{"compound": "HfZrS4", "space_group": "I-4m2", "method": "DFT-PBE", "formation energy per atom [eV per atom]": -1.46}
{"compound": "Ga4Ta3NbO16", "space_group": "I-42m", "method": "DFT-r2SCAN", "formation energy per atom [eV per atom]": -2.58}
{"compound": "tetragonal NiPd2IrGe2", "space_group": "#115", "method": "DFT-PBE", "formation energy per atom [eV per atom]": -0.39}
{"compound": "ZrGeSi4N8", "space_group": "C2/m", "method": "PET-OMAD-S (machine-learned potential)", "formation energy per atom [eV per atom]": -0.85}
{"compound": "Sn2Ge3Si3", "space_group": "R3m", "method": "DFT-PBEsol", "formation energy per atom [eV per atom]": 0.10}
{"compound": "rhombohedral NbK6SbSe8", "space_group": "#146", "method": "DFT-r2SCAN", "formation energy per atom [eV per atom]": -1.18}
{"compound": "tetragonal TiHfO4", "space_group": "#125", "method": "DFT-r2SCAN", "remark": "doubtful: it includes the strain energy of another functional's geometry", "formation energy per atom [eV per atom]": -3.60, "experiment": "TiHfO4 (orthorhombic alpha-PbO2 type, disordered, Pbcn): formation enthalpy -2034 kJ/mol (powder, 298 K, oxide-melt solution calorimetry with tabulated oxide enthalpies)"}
{"compound": "monoclinic Ru2GeSi", "space_group": "#4", "method": "PET-MAD-S 1.6 (machine-learned potential)", "formation energy per atom [eV per atom]": -0.45}
{"compound": "orthorhombic NiPtSi2", "space_group": "#26", "method": "PET-OMat-S (machine-learned potential)", "formation energy per atom [eV per atom]": -0.57}
{"compound": "orthorhombic In2AuCu2Ag3", "space_group": "#25", "method": "PET-OMat-S (machine-learned potential)", "formation energy per atom [eV per atom]": 0.09}
{"compound": "TaNbVN3", "space_group": "Amm2", "method": "DFT-PBEsol", "formation energy per atom [eV per atom]": -1.33}
{"compound": "trigonal Sn2AuPd", "space_group": "#164", "method": "MACE-MPA-0 (machine-learned potential)", "formation energy per atom [eV per atom]": -0.36}